LAK run on tetragonal Ca1 Cu1 Ge2 Pd1 (I-4m2, tetragonal) finished: volume = 18.9 Å³ per atom
PET-OMAD-S (machine-learned potential) run on rhombohedral Ge5 S1 Se3 Te1 (R3m, rhombohedral) finished: volume = 22.3 Å³ per atom
r2SCAN+rVV10 run on defect chalcopyrite MnGa₂S₄, -1.5% equibiaxial strain in (001) finished: volume = 21.1 Å³ per atom [experiment: unstrained MnGa2S4 (C2/c): volume 20.77 Å³/atom (diffraction)]
GGA-PBEsol run on orthorhombic Al1 Ga2 N1 P2 (Imm2, orthorhombic) finished: volume = 16.6 Å³ per atom
DFT-LDA run on zinc-blende SnC (F-43m, cubic) finished: volume = 15.5 Å³ per atom
GGA-PBEsol run on CaSnO3 (R-3), -2% uniaxial strain along [11-20] finished: volume = 13.2 Å³ per atom [experiment: unstrained CaSnO3 (R-3): volume 13.29 Å³/atom (diffraction)]
r2SCAN meta-GGA run on ZnCd2S2Se (P1) finished: volume = 21.6 Å³ per atom
HSEsol run on tetragonal Mo1 Pt1 (P4/nmm, tetragonal) finished: volume = 14.9 Å³ per atom
HSE06 hybrid DFT run on Sc2CH2 (P-3m1) finished: volume = 10.7 Å³ per atom
GGA-PBEsol run on tetragonal Br2 Cl1 I1 K4 (I-4, tetragonal), +1.5% equibiaxial strain in (001) finished: volume = 49.1 Å³ per atom
WC run on cubic Al1 Au1 Zr1 (F-43m, cubic), -1% equibiaxial strain in (001) finished: volume = 20.2 Å³ per atom
BEEF-vdW run on tetragonal Ag1 Ca1 Cd1 La1 (P4mm, tetragonal) finished: volume = 29.0 Å³ per atom
MS-B86bl run on rhombohedral C3 Si7 (R3m, rhombohedral) finished: volume = 13.3 Å³ per atom
GGA-PBEsol run on WTa2 (P-1) finished: volume = 16.9 Å³ per atom
GGA-PBEsol run on KAg2SbCl6 (R-3) finished: volume = 29.6 Å³ per atom
HSE06 hybrid DFT run on cubic Nb1 V1 W1 Zr1 (F-43m, cubic) finished: volume = 16.9 Å³ per atom
HSE06 hybrid DFT run on monoclinic Cd4 Se3 Te1 (Pm, monoclinic) finished: volume = 30.5 Å³ per atom
HSE06 hybrid DFT run on rhombohedral Ba2 Li1 Ni1 (R3m, rhombohedral) finished: volume = 37.7 Å³ per atom
r2SCAN meta-GGA run on tetragonal As1 Cs1 Hg4 P2 (P4/mmm, tetragonal) finished: volume = 27.5 Å³ per atom
r2SCAN meta-GGA run on tetragonal Co1 Ni1 Pt4 (P4/mmm, tetragonal), ε_[100] = +1.5%, uniaxial finished: volume = 14.0 Å³ per atom
r2SCAN meta-GGA run on pyrite-type SiN₂, +1.2% equibiaxial strain in (001) finished: volume = 7.4 Å³ per atom
MACE-MPA-0 (machine-learned potential) run on rhombohedral Ni1 O3 Zr1 (R-3, rhombohedral), +0.5% equibiaxial strain in (10-10) finished: volume = 11.9 Å³ per atom
r2SCAN meta-GGA run on cubic Bi1 Co4 In4 Sb3 (P-43m, cubic) finished: volume = 19.8 Å³ per atom
HSE06 hybrid DFT run on cubic Ca1 Cr4 Mn1 Se8 (F-43m, cubic), ε_[111] = -1%, uniaxial finished: volume = 23.0 Å³ per atom
BEEF-vdW run on monoclinic B2 F10 Li3 Na1 (C2/m, monoclinic) finished: volume = 11.4 Å³ per atom
r2SCAN+rVV10 run on trigonal Cl1 O6 Pt1 Rb1 (P312, trigonal), ε_[0001] = +1%, uniaxial finished: volume = 14.5 Å³ per atom
PET-OMat-S (machine-learned potential) run on ilmenite-type MgGeO3 (R-3), +0.5% uniaxial strain along [0001] finished: volume = 10.1 Å³ per atom [experiment: unstrained MgGeO3 (R-3): volume 9.67 Å³/atom (diffraction)]
GGA-PBEsol run on orthorhombic Cr1 Nb5 (Cmmm, orthorhombic) finished: volume = 16.5 Å³ per atom
r2SCAN meta-GGA run on tetragonal La1 O1 Sn1 (P4/nmm, tetragonal) finished: volume = 23.4 Å³ per atom
rev-vdW-DF2 run on HfSeTe (C2/m) finished: volume = 28.3 Å³ per atom
GGA-PBEsol run on trigonal Mg2 S1 Se1 (P3m1, trigonal), periodic 4/4 multilayer finished: volume = 24.3 Å³ per atom
r2SCAN meta-GGA run on rhombohedral Cd1 S7 Zn6 (R3m, rhombohedral) finished: volume = 20.3 Å³ per atom